DFT results

- Nb2CIn MAX phase (space group P6_3/mmc, No. 194): MACE-MPA-0 (machine-learned potential) enthalpy of formation -0.46 eV per atom
- orthorhombic Mo3Nb (space group Cmmm, No. 65): DFT-r2SCAN (remark: without LO-TO splitting) ω_max(Γ) 259 1/cm
- Si7Ge (space group P-43m): DFT-PBEsol crystal density 2.750 g/cm3, average nearest-neighbor distance ⟨dNN⟩ 2.359 angstrom, lattice parameter a 5.458 angstrom, average distance between Ge and its 4 nearest neighbours 2.388 angstrom, average distance between Si and its 4 nearest neighbours 2.360 angstrom
- rhombohedral LaRbO2 (space group R-3m, No. 166): PET-OMAD-S (machine-learned potential) mean atomic volume 19.2 A^3/atom; vs expt.: volume 19.82 Å³/atom (diffraction)